ordered ZnSe₀.₈S₀.₂ [No. 160]; an independent-particle absorption spectrum (r2SCAN, shifted to HSE06's gap); calculated absorption onset offset E_onset − E_g 0.06 eV
Nd₃NS₃ [No. 62]; r2SCAN with independent particles and HSE06's gap; polarization-dependent absorption edge shift 0.25 eV; high-frequency dielectric constant ε_∞ in the independent-particle approximation 6.62; maximum theoretical power conversion efficiency (PCE) of a solar absorber layer 500 nm thick 9.6 %; abs. coeff. (589 nm) 0.00 per μm
strontium niobium oxide (Sr₄Nb₂O₉) [No. 165]; DFT (r2SCAN); ΔH_f -3.2 eV per atom
ZrSnSe4 [Imm2]; hybrid DFT (HSE06); calculated minimum vertical gap between the valence and conduction bands 1.49 eV
Lu-Pd-In compound LuPdIn [No. 189]; Eliashberg theory (on r2SCAN's linear response, with PBEsol's spin-orbit correction); ξ_clean (r²SCAN, incl. spin-orbit coupling correction, if any) 341 nm; r2SCAN λ⟨ω²⟩ with spin-orbit correction where applied 70 meV²; Allen-Dynes logarithmic average frequency ω_ln (r2SCAN, any SOC correction included) 9.2 meV
calcium vanadium nitride (Ca₂VN₃) [No. 15]; DD-RSH-CAM; calculated energy band gap 3.2 eV
beta-TaON, start: r²SCAN; G0W0@r2SCAN; smallest vertical quasi-particle gap at the G₀W₀ level with an r²SCAN reference 3.27 eV; E_g,dir − E_g (G0W0 on r2SCAN) 0.19 eV [experimental value: smallest direct gap 2.67 eV (powder, optical)]
scheelite SrWO₄ [No. 88]; hybrid DFT (HSE06); electron complexity factor (HSE06) 1.2; HSE06 electron effective mass along the lightest direction 2.45 m₀; HSE06 electron effective mass along the heaviest direction 9.61 m₀; smallest HSE06 direct gap between the first and second conduction bands near the band edge 0.00 eV; assured electron Fermi-surface complexity factor N_v*K* at the HSE06 level 1.2; assured HSE06 electron DOS effective mass 3.19 m₀
Cu₂Ga₂Te₃S [No. 5]; perturbation theory (r2SCAN); high-frequency dielectric constant used as input to AMSET 10.7
barium cadmium antimonide (Ba₃Cd₂Sb₄) [No. 12]; DFT (r2SCAN); atomic volume 36 Å³ per atom [experimental value: volume 34.31 Å³/atom (120 K, diffraction)]
B₆As [No. 166]; a photodiode's simulation (drift-diffusion, with HSE06's gap and carriers and r2SCAN+rVV10's spectrum); bandwidth-efficiency product (BEP) 0.00 GHz
yttrium rhodium gallium germanide (YRhGa₃Ge) [No. 139]; DFT (r2SCAN); ΔH_f -0.5 eV per atom
lithium silver oxide (LiAgO) [No. 139]; DFT (r2SCAN); electronic dielectric permittivity ε_el (r2SCAN meta-GGA) 5.13
Mg-Zr compound Mg₄Zr₃ [No. 139]; r2SCAN, for the best-conducting or the mean polarisation; ħω_p of the lowest plasmon (most conductive polarisation or polarisation average) 13.78 eV
HT-TiPtGe [Pnma]; DFT (r2SCAN); bulk elastic modulus 186 GPa
tantalum aluminum boride (Ta₅Al₃B) [No. 193], (101̄0) face; DFT (r2SCAN); γ_surf 2.3 J/m2
neodymium platinum phosphide (Nd₂Pt₃P) [No. 69]; DFT (r2SCAN); atomic volume 21 Å³ per atom
SiTeSe [No. 14]; r2SCAN+D4; bulk elastic modulus 13 GPa
Ba4Zr3O10 [I4/mmm]; r2SCAN+rVV10; G 78 GPa; Young's modulus E 199 GPa
iron boride (Fe₃B₂) [No. 127]; DFT (r2SCAN); calculated density 7.11 g/cm^3; decomposition energy (negative if stable) -2 meV atom⁻¹; atomisation energy per atom 5.53 eV per atom; density of states at the Fermi level 0.43 per eV per atom
Sr3Ga8 [Immm]; DFT (r2SCAN); net magnetization 0.0 μ_B/atom
Ba-Mg-Zn compound BaMgZn₂ [No. 62], (101) face; DFT (r2SCAN); work function φ 2.4 eV
calcium ruthenium germanide (CaRu₂Ge₂) [No. 139]; DFT (r2SCAN); r2SCAN λ⟨ω²⟩ with spin-orbit correction where applied 78 meV²; Allen-Dynes logarithmic average frequency ω_ln (r2SCAN, any SOC correction included) 15.8 meV; thermodynamic critical field H_c at 0 K 0 mT
Ti2SnC MAX phase [P63/mmc]; DFT (r2SCAN); middle principal plasma frequency normalised by the highest 1; flat-surface solar absorptance 47 %; visible light transmittance of a film 200 nm thick 0.00 %; plasmonic figure of merit −ε′/ε″ at 555 nm 0.00; power reflection coefficient at 555 nm 48 %; polarization-dependent reflectance difference (555 nm) 16 points
La7Co2In3 [Cmmm]; r2SCAN+rVV10; net magnetization 0.0 μ_B/atom
MnO(SeO4) [C2/c]; DFT (r2SCAN); ΔH_f -1.1 eV per atom
silver indium tin sulfide (AgInSnS₄) [No. 74]; DFT (r2SCAN); G 24 GPa; Young's modulus E 65 GPa
zinc chloride (ZnCl₂) [No. 122]; a fit to the RPA's screening (on r2SCAN's bands); screening parameter 1.26 Å⁻¹
praseodymium scandium oxide (PrScO₃) [No. 62]; PBEsol, with HSE06's band energies; acoustic phonon contribution to electron resistivity (to the nearest 5%) 5 %; momentum relaxation time τ_m of electrons 9 fs; electron mobility μ_e along the most favorable axis, from full electron–phonon matrix elements 13 cm2/V·s; absolute value of the Seebeck coefficient S at n = 10¹⁸ cm⁻³ (n-type, same model) 590 uV/K; HSE06 electron DOS effective mass 3.07 m₀; product of the electron mobility and the 3/2 power of the relative DOS effective mass 48 cm2/V·s
Sc₃N₂S [No. 194]; phonons alone in r2SCAN, at 300 K; electron mean free path λ at 300 K (r2SCAN, with any SOC correction) 12.8 nm; phonon-limited electrical resistivity at 300 K 17.53 μΩ cm
GeTe₃ [No. 14], gap: own, wavelength: 589, thickness: 500; DFT (r2SCAN); calculated absorption onset offset E_onset − E_g 0.21 eV; calculated E_P at the smallest direct gap 0.15 eV; refractive index at 589 nm 3.57; birefringence at 589 nm 0.601
Sc₂SeS₂ [No. 70]; DFT (r2SCAN); atomic volume 22 Å³ per atom